DFT results

DFT-LDA gives Li₃NaH₄ (Pm3̄m, cubic) a calculated band gap of 3.13 eV.

optB88-vdW predicts that Zn₄Cd₂MgO₇ (Cm, monoclinic) (+1% biaxial strain in the (001) plane, other dimensions held) has a calculated band gap of 0.71 eV.

rSCAN gives ZnBeS₂ (P3m1, trigonal) a calculated band gap of 3.59 eV.

vdW-DF-cx predicts that IrAgNiCo (Pmm2, orthorhombic) (-1% uniaxial strain along [010]) has a calculated band gap of 0.00 eV.

HSE predicts that Cs3RbNa2P2 (P3m1) (remark: doubtful: it relaxed to a cell whose proportions differ from the given one's by over 8%) has a calculated band gap of 0.70 eV.

DFT-LDA gives Li₂PdBa (R3̄m, rhombohedral) a calculated band gap of 0.00 eV.

optB88-vdW predicts that KAuCl2 (C2/m) has a calculated band gap of 3.35 eV.

HSE predicts that Al₂BaSe₂Te₂ (Cccm, orthorhombic) (+2% uniaxial strain along [100], other dimensions held) has a calculated band gap of 2.88 eV.

HSE predicts that ZnZr₃ (I4/mmm, tetragonal) has a calculated band gap of 0.00 eV.

mBEEF predicts that AlLiIrZr (F4̄3m, cubic) (on the lattice of ZrIrCuAl) has a calculated band gap of 0.00 eV.

HSE predicts that Mg₂SiO₄ (Fd3̄m, cubic) has a calculated band gap of 7.00 eV. Experiment gives Mg2SiO4 (forsterite, olivine, Pnma) a band gap of 8.8 eV (approximate).

r²SCAN predicts that SnGaAg₂Sr (C2, monoclinic) has a calculated band gap of 0.00 eV.

DFT-LDA predicts that Ga₈N₅P₃ (P3m1, trigonal) has a calculated band gap of 0.00 eV.

HSE predicts that hexagonal Gd₂O₃ (+3.38% shear strain between [1-100] and [0001]) (remark: doubtful: the k-points may have missed a band edge, or a crossing of bands) has a calculated band gap of 5.46 eV. When unstrained Gd2O3 (Ia-3) is measured, the band gap is 5.4 eV (at an unstated temperature).

HSE gives AgHg2BSe3S (Pmn21) a calculated band gap of 1.03 eV.

HISS gives ZnNi₃C (Pm3̄m, cubic) a calculated band gap of 0.00 eV.

HSE gives ZnCs₄P₂ (R3̄m, rhombohedral) (-0.8% biaxial strain in the (0001) plane) a calculated band gap of 1.53 eV.

PBEsol+U predicts that CuNa₄CsO₂Se (P4/mmm, tetragonal) has a calculated band gap of 1.16 eV.

PBEsol+SOC predicts that Ni₂AlFe₃ (P3m1, trigonal) has a calculated band gap of 0.00 eV.

DD-RSH-CAM predicts that InAgGeO₄ (I4̄, tetragonal) has a calculated band gap of 3.84 eV.

r²SCAN gives cubic MgO₂ (-1.5% biaxial strain in the (001) plane) a calculated band gap of 4.71 eV. When MgO2 (Pa-3) is measured, the optical gap is 4.41 eV (nanostructure, UV-Vis absorption).

optPBE-vdW predicts that Zn2AsBr (I-42d) (on the lattice of Zn2PBr) has a calculated band gap of 1.13 eV.

GW (G0W0 from r2SCAN) predicts that SbSeCl (C2/m) has a calculated band gap of 1.61 eV.

HSE predicts that FeCaOS (P2₁, monoclinic) has a calculated band gap of 3.02 eV. In the lab, FeCaOS (polar hexagonal layered, CaZnOS type, P63mc) shows a band gap of 1.43 eV (powder, diffuse reflectance UV-visible spectroscopy).

B3PW91 predicts that HgBe₃Te₄ (P4̄3m, cubic) (-3% biaxial strain in the (110) plane) has a calculated band gap of 1.91 eV.

GGA-PBEsol predicts that Sn₂LiNaBr₆ (R3, rhombohedral) has a calculated band gap of 2.28 eV.

r2SCAN+SOC predicts that SrB₂PtO₆ (R3̄, rhombohedral) (+2% biaxial strain in the (11-20) plane) has a calculated band gap of 2.57 eV.

HISS gives CuBa₂ (I4/mmm, tetragonal) (on the lattice of Ba2Ag) a calculated band gap of 0.00 eV.

HSE predicts that Ga₂CuLiSe₄ (I4̄, tetragonal) has a calculated band gap of 2.11 eV.

r²SCAN predicts that RbKTl2Ag4Te4 (C2/m) has a calculated band gap of 0.73 eV.

r2SCAN0 gives Cd₃Te₂Se (Cm, monoclinic) a calculated band gap of 2.20 eV.

AK13 predicts that TiZnBaSe₄ (P4/nbm, tetragonal) has a calculated band gap of 2.16 eV.